First-principles data

crystal	symmetry	case	functional	volume [Å³ per atom]	measured
Pt3AuPd2Cu6	I4mm	+3% biaxial strain in the (100) plane	EAM (force field)	13	-
orthorhombic CaN$_{6}$	Fddd, #70	-3.6% biaxial strain in the (100) plane	HSE06	13	-
rhombohedral SnSb$_{2}$Te$_{4}$	R$\bar{3}$m, #166	at 1.5 GPa	r2SCAN+rVV10	31	SnSb2Te4 (R-3m) at ambient pressure: volume 31.94 Å³/atom (diffraction)
monoclinic PdAu$_{5}$Ag$_{4}$	P2/m, #10	-	r2SCAN	17	-